Crystal & Space group & Case & Method & Remark & Result & expt. \\
\hline
Ge2N2O & Cmc21 & - & LDA & - & calculated smallest direct gap 2.989 eV & - \\
tetragonal CsKMg$_2$P$_2$ & P4mm, no. 99 & - & SCAN & - & calculated smallest direct gap 1.963 eV & - \\
tetragonal zinc selenogallate (ZnGa$_2$Se$_4$) & I$\bar{4}$2m, no. 121 & at the lattice parameters of ZnIn$_2$Se$_4$ & HSE06 & - & calculated smallest direct gap 1.575 eV & unstrained ZnGa2Se4 (defective stannite, I-42m): band gap = 2.32 eV (single crystal, 298 K, optical absorption) \\
monoclinic YGaAl$_2$N$_4$ & Cm, no. 8 & - & LC-ωPBE & - & calculated smallest direct gap 9.203 eV & - \\
tetragonal Na$_2$Mg$_2$PSb & P4mm, no. 99 & - & HSE06 & - & calculated smallest direct gap 1.497 eV & - \\
orthorhombic copper(I) dicyanamide (CuC$_2$N$_3$) & Cmcm, no. 63 & -2% (001) biaxial strain & vdW-DF3-opt1 & doubtful: it relaxed to a cell whose proportions differ from the given one's by over 8% & calculated smallest direct gap 2.017 eV & - \\
SiO2 & P6322 & +2.4% uniaxial strain along [0001] & B1WC & - & calculated smallest direct gap 7.299 eV; energy relative to the unstrained cell 6.414 meV/atom; uniaxial stress, positive in tension 5.409 GPa & unstrained SiO2 (P42/mnm): optical gap = 8.75 eV (single crystal, 290 K, optical absorption threshold) \\
tetragonal zinc tin diphosphide (ZnSnP$_2$) & P$\bar{4}$m2, no. 115 & biaxially strained by +1.6% in the (001) plane, cell otherwise fixed & SCAN & - & calculated smallest direct gap 0.710 eV & unstrained ZnSnP2 (I-42d): band gap = 1.66 eV (298 K, direct) \\
RbPN2 & Fd-3m & - & PBEsol0 & - & calculated smallest direct gap 5.034 eV & - \\
rhombohedral Cd$_5$PbSSe$_5$ & R3, no. 146 & - & HSE06 & - & calculated smallest direct gap 1.883 eV & - \\
rhombohedral TlLaTe$_2$ & R3m, no. 160 & - & PBE0 & - & calculated smallest direct gap 3.088 eV & - \\
tetragonal Cs$_2$Ba$_2$AsSb & P4mm, no. 99 & 0.5 GPa & LDA & - & calculated smallest direct gap 0.866 eV & - \\